mBEEF gives Fe₄Pt₅Ni₄ [P-1] a density of electronic states g(E) within roughly 0.4 eV on either side of the Fermi level of 0.645 states/eV per atom, a spin polarization near the Fermi level of -53.11 % and a highest spin moment of any atom of 3.301 Bohr magnetons.
r²SCAN+D3(BJ) predicts that Br substituting for Te (site 1 of 3) in In4SSe2Te3 [Cm] (1 in 9) has a density of electronic states g(E) within roughly 0.4 eV on either side of the Fermi level of 0.117 states/eV per atom.
r2SCAN gives neutral H at an interstitial site (Hᵢ) in Ra₂YMoO₆ [Fm-3m] (30 atoms/cell) a density of electronic states g(E) within roughly 0.4 eV on either side of the Fermi level of 0.347 states/eV per atom.
r2SCAN predicts that a Si dopant on a Nb site (Si_Nb) in NbS [P3m1] (1 out of 18) has a density of electronic states g(E) within roughly 0.4 eV on either side of the Fermi level of 0.576 states/eV per atom.
HISS gives hP12-WB₂ [P6₃/mmc] a density of electronic states g(E) within roughly 0.4 eV on either side of the Fermi level of 0.206 states/eV per atom.
r2SCAN predicts that β-MoGe₂ has a density of electronic states g(E) within roughly 0.4 eV on either side of the Fermi level of 0.200 states/eV per atom.
PBEsol predicts that Pt₄GeSi [P4/mmm] has a density of electronic states g(E) within roughly 0.4 eV on either side of the Fermi level of 0.266 states/eV per atom.
LDA gives a Si dopant on a Ge site (Si_Ge) (site 3 of 4) in Zr₂CuGe₄ [Cmcm] (6.25% Si substitution) a density of electronic states g(E) within roughly 0.4 eV on either side of the Fermi level of 0.324 states/eV per atom.
HSE06 gives a Hf dopant on a Ta site (Hf_Ta) (next to 12 Co, 1 Ta and 3 W) in Ta₃WCo₈ [P3m1] (1 out of 9) a density of electronic states g(E) within roughly 0.4 eV on either side of the Fermi level of 0.678 states/eV per atom.
PBEsol gives a neutral Mg-on-Ni antisite defect (Mg_Ni) in MgLaNi₄ [F-43m] (24 atoms/cell) a density of electronic states g(E) within roughly 0.4 eV on either side of the Fermi level of 0.754 states/eV per atom.
r²SCAN+D3(BJ)-ATM gives a neutral C vacancy in Zr4ZnC2Bi [P-6m2] (32-atom cell) a density of electronic states g(E) within roughly 0.4 eV on either side of the Fermi level of 0.541 states/eV per atom.
PBEsol gives LiCu₆Al [Amm2] a density of electronic states g(E) within roughly 0.4 eV on either side of the Fermi level of 0.269 states/eV per atom.
r²SCAN+SOC gives a Cd dopant on a Mg site (Cd_Mg) (site 2 of 2) in Mg₃Sc₉O₂ [P-3m1] (1 out of 6) a density of electronic states g(E) within roughly 0.4 eV on either side of the Fermi level of 0.863 states/eV per atom.
r2SCAN gives AlB2-type NbB2 [P6/mmm] a density of electronic states g(E) within roughly 0.4 eV on either side of the Fermi level of 0.330 states/eV per atom.
mBEEF gives YPt₅Pd₂ [Pbam] a density of electronic states g(E) within roughly 0.4 eV on either side of the Fermi level of 1.006 states/eV per atom.
PBEsol predicts that L21 Co₂FeSi has a density of electronic states g(E) within roughly 0.4 eV on either side of the Fermi level of 1.128 states/eV per atom, a spin polarization near the Fermi level of -67.04 % and a highest spin moment of any atom of 2.667 Bohr magnetons. In experiments on it, the ordered moment is 2.6 μB (L2_1 full Heusler, for Fe, 300 K, XMCD at L2).
PBEsol gives a C dopant on a N site (C_N) (site 5 of 8) in WMo₂CrN₄ [P3m1] (4.17% C substitution) (remark: doubtful: the average over energy may be far from the value at the Fermi level itself, and can even change the other way) a density of electronic states g(E) within roughly 0.4 eV on either side of the Fermi level of 0.470 states/eV per atom.
r2SCAN predicts that a Sb dopant on a Te site (Sb_Te) in Pd₂MnTe₄ [I4₁/amd] (1 out of 16) has a density of electronic states g(E) within roughly 0.4 eV on either side of the Fermi level of 0.594 states/eV per atom, a spin polarization near the Fermi level of -13.55 %, a total spin magnetic moment of the cell of 12.56 Bohr magnetons and a highest spin moment of any atom of 3.683 Bohr magnetons.
PBEsol predicts that Ti substituting for Mn in V3MnGa2C2 [P3m1] (1 in 4) has a density of electronic states g(E) within roughly 0.4 eV on either side of the Fermi level of 0.603 states/eV per atom, a spin polarization near the Fermi level of 3.23 % and a highest spin moment of any atom of 1.425 Bohr magnetons.
r²SCAN+SOC predicts that a neutral In-on-Pd antisite defect (In_Pd) (site 1 of 2) in Pd₃Au₁₂In [P4/mmm] (32 atoms/cell) has a density of electronic states g(E) within roughly 0.4 eV on either side of the Fermi level of 0.341 states/eV per atom.
SOGGA gives Li substituting for Mg in MgAg2Zn [Fm-3m] (1 in 8) a density of electronic states g(E) within roughly 0.4 eV on either side of the Fermi level of 0.279 states/eV per atom.
r2SCAN gives a neutral Ca-on-Pd antisite defect (Ca_Pd) in Ca₂RhPd [Fm-3m] (32 atoms/cell) a density of electronic states g(E) within roughly 0.4 eV on either side of the Fermi level of 0.388 states/eV per atom.
HISS predicts that a Mg dopant on a Nb site (Mg_Nb) in A15 Nb₃Ge (4.17% Mg substitution) has a density of electronic states g(E) within roughly 0.4 eV on either side of the Fermi level of 0.637 states/eV per atom.
r2SCAN gives Hf₁₅B₃C₂N₁₀ [C2/m] (two dopants in close proximity) a density of electronic states g(E) within roughly 0.4 eV on either side of the Fermi level of 0.209 states/eV per atom and a pair binding energy (negative = bound) of 0.084 eV.